{"formula": "RbNbSe₃", "sg": "Cmc2₁, No. 36", "case": "on the lattice of RbNbS3", "xc": "DFT (PBEsol)", "average nearest-neighbor distance [Å]": 2.640, "mean first-shell distance at the Se site [Å]": 2.545}
{"formula": "Ge₃Si₃C₂", "sg": "Pmm2, No. 25", "case": "at 3 GPa", "xc": "hybrid DFT (HSE06)", "calculated bandgap [eV]": 0.31}
{"formula": "RhMn", "sg": "R3̄m, No. 166", "xc": "DFT (r2SCAN)", "remark": "not the ground state; doubtful", "mean atomic volume [A^3/atom]": 12.2, "experiment": "RhMn (Pm-3m): volume 14.20 Å³/atom (diffraction)"}
{"formula": "CsNaHgSe₂", "sg": "I4̄m2, No. 119", "xc": "WC", "direction-averaged hole mass mh (harmonic mean) [m0]": 0.238, "G_VRH [GPa]": 12.06, "polycrystalline Young's modulus (Hill) [GPa]": 30.46, "c11 [GPa]": 47.40, "c12 [GPa]": 11.70}